Within PET-OMat-S (machine-learned potential), chalcopyrite As$_{2}$SnZn is found to have a volume of 26 Å³ per atom. Measurements on it find a volume of 25.04 Å³/atom (diffraction).

Within revTPSS, Ge5Si9 in Cm is found to have a harmonic mean of the directional hole effective masses of 0.172 m₀.

Heusler Fe$_{2}$SnTi in Fm$\bar{3}$m (-2.4% biaxial strain in the (001) plane, other dimensions held) was studied in rSCAN, where its strain energy E$_{s}$ equals 26.66 meV per atom and its half-trace of the in-plane stress tensor (compression negative) equals -13.36 GPa.

Within PBE, Co$_{2}$Fe$_{3}$Mn in Cmmm is found to have a density of states within about 0.2 eV of the Fermi energy of 0.755 states/eV per atom, a spin polarisation near the Fermi level of 26.49 % and a maximum local spin moment of 2.659 μ_B.

Within PBE, Ni6MgAlC2 in P4/mmm (at 10 GPa) is found to have a ΔV/V of -4.633 %.

Within r²SCAN, MoRuSi in F$\bar{4}$3m (on the lattice of MoCoSi) is found to have a density of states within about 0.2 eV of the Fermi energy of 0.141 states/eV per atom.

Within PBEsol, Cu$_{2}$Mg Laves phase is found to have a density of states within about 0.2 eV of the Fermi energy of 0.408 states/eV per atom and a melting temperature T$_{m}$ of 1167 K. As measured, Cu2Mg (Fd-3m) has a melting point of 1070 K.

Mg$_{3}$O$_{4}$Zn in P3m1 (-1.5% biaxial strain in the (11-20) plane) was studied in PET-OMAD-S (machine-learned potential), where its volume equals 12 Å³ per atom.

Within PBEsol, CdZn$_{9}$ in Amm2 (-0.75% biaxial strain in the (001) plane) (remark: doubtful: the k-mesh, or the interpolation on it, may be too coarse) is found to have a density of states within about 0.2 eV of the Fermi energy of 0.234 states/eV per atom.

ScGe2SbS5 in P3m1 was studied in MACE-MPA-0 (machine-learned potential) (remark: doubtful: it includes the strain energy of another functional's geometry), where its formation energy per atom equals -0.6 eV/atom.

HgPbSe$_{2}$ in Cm was studied in HSE06@PBE, where its calculated band gap equals 1.0 eV.

Within PET-OMAD-S (machine-learned potential), GaN$_{5}$Sc$_{4}$ in R$\bar{3}$m is found to have a VRH shear modulus G of 119.9 GPa, a Young's modulus (Voigt–Reuss–Hill average) of 298.1 GPa, an elastic modulus C$_{11}$ of 390.7 GPa, an elastic modulus C$_{12}$ of 105.6 GPa, an elastic modulus C$_{13}$ of 86.15 GPa and an elastic modulus C$_{33}$ of 401.5 GPa.

MgO$_{4}$Zn$_{3}$ in P3m1 (+0.5% biaxial strain in the (0001) plane) was studied in LDA, where its strain energy E$_{s}$ equals 0.378 meV per atom and its half-trace of the in-plane stress tensor (compression negative) equals 1.016 GPa.

Within PBE, C$_{2}$SiZr in P3m1 (P3m1 order with 38% unlike pairs) (remark: doubtful: it includes the strain energy of another functional's geometry) is found to have a formation energy per atom of 0.0 eV/atom.

Within PET-MAD-S 1.6 (machine-learned potential), Ag$_{2}$CdSe$_{4}$Si in I$\bar{4}$ is found to have a B$_{0}$ of 51 GPa.

Within SevenNet-l3i5 (machine-learned potential), CdCuO$_{3}$Zn in P3m1 is found to have a VRH shear modulus G of 17.62 GPa, a Young's modulus (Voigt–Reuss–Hill average) of 50.24 GPa, an elastic modulus C$_{11}$ of 140.7 GPa, an elastic modulus C$_{12}$ of 102.1 GPa, an elastic modulus C$_{13}$ of 94.22 GPa and an elastic modulus C$_{33}$ of 157.5 GPa.